Experimentally, GeTe (R3m) has a Poisson's ratio of 0.25 (rhombohedral, ceramic, 300 K, derived from ultrasonic sound velocities), a longitudinal speed of sound of 2.98 km/s (polycrystal, 300 K, resonant ultrasound), a transverse speed of sound of 1.8 km/s (polycrystal, resonant ultrasound spectroscopy) and a Debye temperature of 205 K (trigonal, distorted NaCl, calorimetric, three-dimensional Debye fit, 50 K to room temperature). When rhombohedral germanium telluride is calculated with DFT (PBEsol), the elastic constant C$_{33}$ is 56.39 GPa, the elastic constant C$_{44}$ is 41.05 GPa, the ν$_{VRH}$ is 0.199, the polycrystalline longitudinal sound velocity is 3.730 km/s, the S-wave velocity of the polycrystalline material is 2.287 km/s and the Debye temperature (elastic) is 253.1 K.
We ran DFT (PBEsol) on ordered Mg$_{0.5}$Hg$_{0.5}$Se$_{0.5}$Te$_{0.5}$ (R3m) and found that its elastic constant C$_{33}$ is 60.96 GPa, its elastic constant C$_{44}$ is 11.19 GPa, its ν$_{VRH}$ is 0.354, its polycrystalline longitudinal sound velocity is 3.201 km/s, its S-wave velocity of the polycrystalline material is 1.522 km/s and its Debye temperature (elastic) is 163.2 K.
Measurements on SiC (4-layer polytype, P63mc) find a Knoop hardness of 23.9 GPa (ceramic, 300 g load, mixed 4H/6H, powder with 0.98 wt% O, 3.12 g/cm3). Measurements on SiC (phase not stated) find a longitudinal speed of sound of 12099 m/s (ceramic) and a transverse speed of sound of 7.3 km/s. Measurements on SiC (α, P63mc) find a Poisson's ratio of 0.16 (ceramic, 1% voids, 3.177 g/cm3). We ran DFT (PBEsol) on 2H-silicon carbide and found that its elastic constant C$_{33}$ is 546.0 GPa, its elastic constant C$_{44}$ is 150.2 GPa, its ν$_{VRH}$ is 0.175, its hardness (Vickers, empirical estimate) is 27.89 GPa, its polycrystalline longitudinal sound velocity is 12.07 km/s and its S-wave velocity of the polycrystalline material is 7.573 km/s.
When TaRuN (P4/nmm) is calculated with DFT (PBEsol), the elastic constant C$_{33}$ is 473.0 GPa, the elastic constant C$_{44}$ is 147.2 GPa, the Drude plasma energy ħω_p averaged over directions is 5.328 eV, the ω$_p$ (basal plane) is 6.301 eV, the c-axis unscreened plasma energy is 2.397 eV and the ρ × λ (directional average) is 8.815 10⁻¹⁶ Ω m².
We ran r2SCAN meta-GGA on TaNb2CN2 (P-6m2) and found that its elastic constant C$_{33}$ is 813.1 GPa, its elastic constant C$_{44}$ is 169.1 GPa, its Drude plasma energy ħω_p averaged over directions is 3.968 eV, its ω$_p$ (basal plane) is 4.730 eV, its ρ × λ (directional average) is 14.41 10⁻¹⁶ Ω m² and its resistivity–mean free path product in the basal plane is 10.27 10⁻¹⁶ Ω m².
When CuAuSn (I4/mmm) is calculated with DFT (PBEsol), the elastic constant C$_{33}$ is 179.0 GPa, the elastic constant C$_{44}$ is 35.59 GPa, the ν$_{VRH}$ is 0.358, the polycrystalline longitudinal sound velocity is 3.618 km/s, the S-wave velocity of the polycrystalline material is 1.701 km/s and the Debye temperature (elastic) is 218.5 K.
We ran DFT (PBEsol) on cristobalite-type boron phosphate (I$\bar{4}$) (biaxial ε$_∥$ = +1.5%, (001) plane) and found that its elastic constant C$_{33}$ is 148.2 GPa, its elastic constant C$_{44}$ is 58.20 GPa, its strain energy is 1.066 meV atom⁻¹, its average in-plane normal stress (+ tensile, − compressive) is 1.232 GPa, its ν$_{VRH}$ is 0.100 and its polycrystalline longitudinal sound velocity is 6.992 km/s.
When CuLuS$_2$ (P3m1) is calculated with DFT (PBEsol), the elastic constant C$_{33}$ is 160.0 GPa, the elastic constant C$_{44}$ is 27.90 GPa, the ν$_{VRH}$ is 0.310, the polycrystalline longitudinal sound velocity is 4.588 km/s, the S-wave velocity of the polycrystalline material is 2.409 km/s and the Debye temperature (elastic) is 301.8 K.